Calculated properties

aluminum monophosphide in P6_3mc, #186, cell parameters taken from AlAs
functional: DFT-PBEsol
incompressibility: 52 GPa
expt.: unstrained AlP (F-43m): bulk modulus = 95 GPa

lithium silver vanadium oxide LiAg3V4O12 in Cm, #8
functional: PBE+U
net magnetic moment μ: 0.00 μ_B/atom

aluminum tantalum carbide Al2Ta3C5 in C2/m, #12
functional: DFT-r2SCAN
DOS within ~0.2 eV of E_F: 0.164 states/eV per atom

Li2O in Pn-3m
functional: DFT-PBE
remark: without LO-TO splitting
highest optical phonon frequency at Γ: 718 cm^-1
expt.: Li2O (antifluorite, Fm-3m): highest zone-centre phonon = 520 cm⁻¹ (powder, Raman spectroscopy)

Ag-Cd compound AgCd in P4/mmm, #123
functional: PET-OMat-S (machine-learned potential)
remark: doubtful: it relaxed to a cell whose proportions differ from the given one's by over 8%
incompressibility: 67 GPa

yttrium gallium nitride YGaN2 in P-4m2, #115, ε_[001] = +1.5%, uniaxial
functional: DFT-PBE
harmonic mean of the directional hole effective masses: 1.457 m_0
strain energy: 0.822 meV/atom
σ_uniaxial (tensile > 0): 1.249 GPa

Nb-Pt-Zn compound Nb4PtZn in C2/m, #12
functional: DFT (LDA)
DOS within ~0.2 eV of E_F: 0.867 states/eV per atom

In4Te2SeS in Fmm2, +1% biaxial strain in the (010) plane
functional: DFT-PBEsol
strain energy: 0.795 meV/atom
average in-plane normal stress (+ tensile, − compressive): 0.643 GPa

TaMoSe4 in P-6m2
functional: PBE+D3(BJ)
volume per atom: 20.5 A^3/atom

BaCaF4 in R-3m, +1.5% biaxial strain in the (11-20) plane, other dimensions held
functional: PBE+D3
computed smallest valence-to-conduction band gap at the same k-point: 6.629 eV

Ni-Ga-Zn compound NiGaZn2 in P4/mmm, #123
functional: revTPSS
DOS within ~0.2 eV of E_F: 0.334 states/eV per atom
⟨v_F⟩: 8.017 10⁵ m/s

hafnium tantalum germanide HfTa2Ge6 in C222, #21, -3% isotropic strain within the (100) plane
functional: optB88-vdW
DOS within ~0.2 eV of E_F: 0.260 states/eV per atom